Q: What does r2SCAN give for vacancy-ordered double perovskite SnCs2Cl6(111) (Fm-3m) (t_film = 12.4 Å)?
A: The ionization energy is 7.14 eV.

Task: estimate the rev-vdW-DF2 result for the (11-20) surface of NaTaO3 (R3c) (8.2 Å film).
Answer: ionization energy 6.77 eV

Q: What does PBEsol give for Mo3KTe3(0001) (P63/m) (t_film = 4.6 Å)?
A: The ionization energy is 4.52 eV.

Q: What does LDA give for ordered MgSe0.25Te0.75(010) (Cm) (t_film = 11.3 Å)?
A: The ionization energy is 6.02 eV.

Q: What does PBE give for Mg4PBr5(10-10) (P-62m) (t_film = 6.8 Å)?
A: The ionization energy is 5.77 eV.

Task: estimate the r2SCAN result for a sheet of alpha-GeSe (Pnma) (2 layers).
Answer: ionization energy 4.69 eV
Experiment gives GeSe (orthorhombic (GeS-type, Pnma)) an ionisation energy of 5.47 eV (photoemission).

Task: estimate the HSE06@PBE result for a sheet of BiSbTe2Se (R3m) (1 layer) (remark: doubtful).
Answer: ionization energy 5.72 eV

Task: estimate the PBE result for the (100) surface of In5As2Sb3 (I-4m2) (6.9 Å film).
Answer: ionization energy 4.60 eV

Task: estimate the LDA result for a 2D sheet of VF4 (P21/c) (1 ML).
Answer: ionization energy 7.70 eV

Task: estimate the HSE06@PBE result for TlKCl2(10-10) (P-3m1) (t_film = 15.0 Å).
Answer: ionization energy 6.79 eV

Q: What does HSE06 give for a thin film exposing the (001) face of CsCl (approximately 14 Å thick, with Ag on the outermost Cs sites)?
A: The ionization energy is 7.87 eV.

Q: What does PBEsol give for the (11-20) surface of CdZnO2 (R3m) (5.0 Å film)?
A: The ionization energy is 5.70 eV.

Task: estimate the HSE03 result for GaIn2As2Sb(010) (Imm2) (t_film = 19.6 Å).
Answer: ionization energy 4.81 eV

Q: What does r2SCAN give for Ag2CO3(001) (P21/m) (t_film = 4.9 Å)?
A: The ionization energy is 5.92 eV.

Task: estimate the PBEsol result for the (100) surface of Si2CGe (Pmn21) (8.4 Å film).
Answer: ionization energy 4.88 eV

Q: What does revPBE give for C-type Lu2Si2O7(110) (t_film = 10.6 Å)?
A: The ionization energy is 6.35 eV.

Q: What does PBEsol give for beta-NaFeO2-type GaLiS2(100) (t_film = 13.1 Å)?
A: The ionization energy is 6.07 eV.

Task: estimate the LDA+U result for a 2D sheet of TiZnO2Cl2 (Pmm2) (1 ML) (remark: doubtful).
Answer: ionization energy 7.19 eV

Q: What does PBE+D3(BJ) give for a 2D sheet of Sb2Se3 (Pnma) (1 ML)?
A: The ionization energy is 5.17 eV.
When Sb2Se3 (orthorhombic, Pbnm setting, Pnma) is measured, the ionisation energy is 5.13 eV ((100) face, XPS valence band edge and secondary electron cut-off).

Task: estimate the LDA result for A-type Y2O3(11-20) (P-3m1) (t_film = 7.3 Å).
Answer: ionization energy 4.75 eV

Task: estimate the PW91 result for the (110) surface of Pb5SSe4 (I4/mmm) (6.1 Å film).
Answer: ionization energy 4.40 eV

Task: estimate the MS2 result for Al2GaAs2P(010) (Cm) (t_film = 8.0 Å).
Answer: ionization energy 5.65 eV

Task: estimate the PBE result for ordered Cd0.5Hg0.5Te(11-20) (R3m) (t_film = 9.4 Å).
Answer: ionization energy 5.15 eV

Task: estimate the PBE result for In2CTe(11-20) (R3m) (t_film = 8.0 Å).
Answer: ionization energy 4.86 eV